First-principles data

Q: What does r2SCAN give for an In atom (bonded to 5 O; 3.35 Å from the defect) at an O vacancy holding one H (charge +1; as H on metal; the missing O was bonded to 3 In; nearest metals In at 1.9 Å, In at 2.3 Å, In at 2.4 Å, In at 3.4 Å and In at 4.0 Å) in non-crystalline In2O3 (remark: not checked against measurements; a learned potential made the glass; without the cell's charged background, about 0.2 eV higher per unit of positive charge; with the core hole its sign may differ)?
A: The initial-state In 1s binding-energy shift (relative to its element's mean in the defect-free film) is -0.01 eV and the initial-state In 1s binding-energy shift (relative to the same atom without the defect) is 0.15 eV.

Q: What does DD-RSH-CAM give for interstitial Ni in 3C-SiC [F-43m]?
A: The distance from the Ni atom to its nearest neighbour, C (charge +2) is 1.93 Å, the distance from the Ni atom to its nearest neighbour, C (charge +1) is 1.95 Å and the distance from the Ni atom to its nearest neighbour, C (charge 0) is 1.98 Å.

Q: What does PBEsol ΔSCF on r²SCAN+rVV10 geometries give for a surface Si atom (bonded to H and 2 Si, and to Zn of the adsorbate; 0.1 Å above the adsorbate-free surface's top heavy atom) beside reacted ZnMe2 (split into CH3Zn (on Si) and CH3 (on Si)) on silicon (100) surface in the 2×1 reconstruction with one hydrogen atom bonded to each dimer atom (adsorbed at an areal density of 0.85/nm²) (remark: its lab check passed, but had no case like this; other products may be lower)?
A: The core-level Si 2p3/2 binding energy (from the vacuum level of the adsorbate-free surface, calibrated to one measured line) is 103.95 eV and the core-level Si 2p3/2 binding-energy shift (relative to the substrate's own line) is -0.04 eV.

Q: What does PBEsol give for Pca21-phase ZrO2 doped with 6.25% Gd and 6.25% Ga (cation-site basis) and containing 3.12% compensating O vacancies (O-site basis) (stress-free, one Zr28Gd2Ga2O62 SQS, monodomain, 1 = long axis, 3 = polarization direction with fluorite as the nonpolar reference) (remark: not checked against measurements)?
A: The piezoelectric constant e31 is -0.11 C/m², the piezoelectric constant e32 is -2.08 C/m², the piezoelectric constant e15 is 0.19 C/m² and the piezoelectric constant e24 is 0.89 C/m².

Task: estimate the ωB97M-V/SMD//B3LYP-D4 with no outer waters result for [WO(O2)(OH)2(H2O)2] in water (distorted pentagonal bipyramidal, singlet, ligand bound by 2 O; ligand, in any protonation state: peroxide).
Answer: intrinsic atomic orbital charge on W 2.09 e, intrinsic atomic orbital charge on the O2 ligand -0.89 e, mean intrinsic atomic orbital charge per water ligand 0.17 e, intrinsic atomic orbital charge on the oxo ligand -0.64 e, mean intrinsic atomic orbital charge per hydroxide ligand -0.46 e and intrinsic atomic orbital charge on the most positive H 0.445 e

Q: What does optB88-vdW//rev-vdW-DF2 give for the reaction Ru(acac)2(CO)* → Ru(acac)(CO)* + acac* on Ru(10-15) (acac: acetylacetonate) (remark: this method puts whole depositions too far uphill)?
A: The reaction energy (each species adsorbed separately) is -0.80 eV.

Q: What does r²SCAN on HSE06 geometries give for Si on N's site next to a vacancy of N in beta-Si3N4 [P63/m] (charge +1, spin 1/2, on the N site with 3 Si at a mean 1.73 Å and the N site with 3 Si at a mean 1.74 Å, about C1 symmetry, nucleus: Si with 1 N at 1.94 Å and 3 Si at 2.17 to 2.22 Å, part of the defect, 3.6 Å from the atom with the most spin)?
A: The net spin on the atom (in its Voronoi cell) is 0.007 electrons.

Q: What does r2SCAN give for Ir incorporated on the Zr sublattice (Ir(Zr)) in cubic ZrN (remark: not checked against measurements)?
A: The relaxation volume is -2.9 Å³, the slope of the formation energy with tensile biaxial strain in the (001) plane is 75 meV/% and the slope of the formation energy with tensile strain under uniaxial stress along [100] is 31 meV/%.

Task: estimate the r2SCAN result for an O atom (of a hydroxyl; neighbours Zn at 1.91 Å (which has 4 O), Zn at 2.03 Å (4 O); H at 1.005 Å; 1.0 Å from the defect) at interstitial H (charge -1; as a hydroxyl; nearest metals Zn at 2.4 Å, Zn at 2.4 Å, Ga at 2.6 Å, In at 2.9 Å and In at 3.5 Å) in a-InGaZnO4 at a low density of 5.24 g/cm³ (remark: not checked against measurements; a learned potential made the glass; it may ionize in a larger cell; metals trap two of the electrons, and in HSE06 such forms are almost never as stable as charge +1; without the cell's charged background, about 0.2 eV higher per unit of positive charge; with the core hole its sign may differ).
Answer: initial-state O 1s binding-energy shift (relative to its element's mean in the defect-free film) -0.05 eV and initial-state O 1s binding-energy shift (relative to the same atom without the defect) 0.41 eV

Task: estimate the scalar-relativistic r²SCAN result for a free pair of neutral aluminum and silicon atoms (lowest electronic state found, relative to the separated-atom limit) (remark: not checked against measurements).
Answer: interaction energy (0.4 Å apart) 883.4 eV, interaction energy (0.45 Å apart) 683.1 eV, interaction energy (0.5 Å apart) 529.1 eV, interaction energy (0.6 Å apart) 299.1 eV, interaction energy (0.7 Å apart) 176.3 eV and interaction energy (0.8 Å apart) 109.8 eV

Q: What does RPBE//r²SCAN+rVV10 give for the reaction N(surface) + 3/2 Cl2(g) → 3 Cl(surface) + 1/2 N2(g) on initially bare GaN(10-10), after replacing 2.0 N per nm² by 3 Cl each (0.99 nm² cell) (remark: not checked against measurements)?
A: The mean reaction energy (from zero up to this coverage) is -5.07 eV.

Q: What does r2SCAN give for trigonal Al2CaGe2 [P-3m1]?
A: The lattice constant a is 4.170 Å and the lattice constant c is 7.150 Å.
As measured, Al2CaGe2 (P-3m1) has a = 4.175, c = 7.173 Å (powder, X-ray diffraction).

Task: estimate the r²SCAN+rVV10 result for a surface O atom (bonded to 2 Ti, and to Ti of the adsorbate; 1.0 Å below the adsorbate-free surface's top heavy atom) beside the adsorbed product of the step O-TiCl3* + H2O → O-TiCl2(OH)* + HCl (earlier: TiCl4 binds at O-H and loses Cl as HCl) on hydroxylated anatase TiO2(001) at a terminal OH coverage of 4.7 nm⁻² (adsorbed at an areal density of 0.78/nm²) (remark: the real surface's full reconstruction is left out; the product may have lower forms).
Answer: shortest bond length O-Ti 2.17 Å, longest bond length O-Ti 2.24 Å and bond length O-Ti (to the adsorbate) 1.80 Å

Q: What does optB86b-vdW on r²SCAN geometries give for Mo incorporated on the Ti sublattice (Mo(Ti)) in hexagonal TiB2 [P6/mmm] (remark: not checked against measurements; may not be converged with the cell's size)?
A: The solution energy (against bulk Mo and bulk Ti) is 1.88 eV.

Q: What does rev-vdW-DF2//r²SCAN+rVV10 give for the reaction Ga(CH3)2* → GaCH3* + CH3(g) (desorption of a radical) at a surface P atom on otherwise clean InP(110) surface (cell cross-section 1.47 nm² parallel to the surface) (remark: not checked against measurements; includes a rearrangement of the surface)?
A: The desorption energy is 2.74 eV.

Task: estimate the B2GP-PLYP-D3(BJ)//ωB97X-D3(BJ) result for the loss of NH2 from GeCl2(NH2)2 to give GeCl2(NH2) in the gas phase (remark: not checked against measurements).
Answer: bond dissociation energy at 0 K 3.61 eV

Q: What does HSE06 on r²SCAN geometries give for an O atom (bonded to 4 Ga; 3.04 Å from the defect) at an O vacancy holding one H (charge +1; as H on metal; the missing O was bonded to 3 Ga; nearest metals Ga at 2.0 Å, Ga at 2.4 Å, Ga at 2.5 Å, Ga at 3.1 Å and Zn at 3.5 Å) in amorphous Ga-Zn-O with Ga:Zn = 5:1 (remark: such values missed their lab check; a learned potential made the glass)?
A: The quadrupole coupling C_Q of ¹⁷O is 2.33 MHz.

Task: estimate the r2SCAN result for an O atom (bonded to 1 In, 1 Ga and 2 Zn; 3.80 Å from the defect) at interstitial H (charge -1; as a hydroxyl; nearest metals Zn at 2.5 Å, Zn at 2.5 Å, Zn at 2.5 Å, Ga at 3.2 Å and Ga at 3.2 Å) in amorphous In-Ga-Zn-O (In:Ga:Zn = 1:2:1) (remark: not checked against measurements; a learned potential made the glass; metals trap two of the electrons, and in HSE06 such forms are almost never as stable as charge +1; includes a lasting rearrangement of the glass; without the cell's charged background, about 0.2 eV higher per unit of positive charge; with the core hole its sign may differ).
Answer: initial-state O 1s binding-energy shift (relative to its element's mean in the defect-free film) -0.24 eV and initial-state O 1s binding-energy shift (relative to the same atom without the defect) 0.63 eV

Q: What does PBEsol on r²SCAN geometries give for Rh incorporated on the Al sublattice (Rh(Al)) in cubic ScAl3 [Pm-3m] (remark: not checked against measurements)?
A: The solution energy (against bulk Rh and bulk Al) is -1.20 eV.

Task: estimate the LAK result for L12 ZrPt3 [Pm-3m] (r2SCAN structure).
Answer: ballistic conductance per area (across the (001) plane) 0.106 ×10¹⁵ S/m², ballistic conductance per area (across the (110) plane) 0.118 ×10¹⁵ S/m² and ballistic conductance per area (across the (111) plane) 0.121 ×10¹⁵ S/m²

Task: estimate the TASK result for As on Ga's site with added H near the interface of Al2O3 on As-terminated In0.5Ga0.5As(001) (top interface Al2O3/In0.5Ga0.5As(001) with As termination, no. 1, 8.3 Å on the In0.5Ga0.5As side) (remark: one site in one model; the passivant doesn't stay bonded at the defect; the same calculation in HSE06 missed its lab check).
Answer: transition level above valence band of In0.5Ga0.5As (+1/-1) 0.69 eV

Q: What does r2SCAN give for an O atom (neighbours Ga at 1.92 Å (which has 4 O), Ga at 1.92 Å (3 O), Zn at 2.00 Å (4 O), Zn at 2.03 Å (5 O); 2.89 Å from the defect) at an O vacancy (charge +1; the missing O was bonded to 1 In, 1 Ga and 1 Zn; nearest metals Zn at 1.7 Å, Ga at 1.9 Å, In at 2.6 Å, Ga at 3.0 Å and Ga at 3.0 Å) in amorphous In-Ga-Zn-O (In:Ga:Zn = 1:3:2) (remark: a learned potential made the glass; this form is never the stable one in HSE06)?
A: The net s spin on the atom (in its PAW sphere) is 0.005 electrons and the net p spin on the atom (in its PAW sphere) is 0.049 electrons.

Q: What does PBE0-D3(BJ)//ωB97X-D3(BJ) give for the gas-phase ion-pair formation e⁻ + RhCp(CO)(CNMe) → Rh(CO)(CNMe)⁺ + Cp⁻ + e⁻ (CNMe: methyl isocyanide) (remark: not checked against measurements; a ground state's spin is unsure)?
A: The thermochemical threshold energy at 0 K is 8.61 eV.

Task: estimate the ωB97M-V//ωB97X-D3(BJ) result for gaseous SnMe3(SiCl3) (name: trimethyl(trichlorosilyl)tin).
Answer: root-mean-square radius of the orbital emptied by vertical ionization 2.4 Å